Computed values

[M08-HX] cubic magnesium peroxide: theoretical band gap E_g = 9.75 eV [expt.: MgO2 (Pa-3): optical gap 4.41 eV (nanostructure, UV-Vis absorption)]
[LDA] CsInCl2 (space group C2/c): harmonic average of the effective mass of holes over crystal directions = 0.801 m₀
[PET-OMat-S (machine-learned potential)] GaAl2BN4 (space group I-4): bulk modulus K = 216 GPa
[HSE12] Zr2Fe2Al (space group Immm), -3% uniaxial strain along [100]: theoretical band gap E_g = 0.00 eV
[SCAN+rVV10] hexagonal yttrium disilicide: density of states within about 0.2 eV of the Fermi energy = 0.550 states/eV per atom, mean magnitude of the group velocity on the Fermi surface = 7.393 10⁵ m/s
[r²SCAN] zinc tin antimonide (space group R3m): density of states within about 0.2 eV of the Fermi energy = 0.091 states/eV per atom
[r²SCAN] SnGeC (space group P3m1): wavenumber of the lowest-lying optical phonon at the Brillouin zone centre (negative if imaginary) = -403.4 cm-1
[HISS] ordered Zr0.25Ti0.75S2 (space group R-3m), at 6 GPa: theoretical direct band gap = 0.395 eV
[GGA-PBEsol] CuGaSiSe4 (space group I-4): static dielectric constant = 11.2
[MS0] ZrNbAl4 (space group F-43m), +1% biaxial strain in the (001) plane: density of states within about 0.2 eV of the Fermi energy = 0.368 states/eV per atom, elastic strain energy = 2.902 meV/atom, average in-plane stress (σ_xx + σ_yy)/2 (tensile > 0) = 2.835 GPa
[GGA-PBEsol] CaPbSe2 (space group R-3m) (remark: doubtful): static dielectric constant = 26.3
[GGA-PBEsol] InGaSc2N4 (space group R3m): formation energy = -0.94 eV atom⁻¹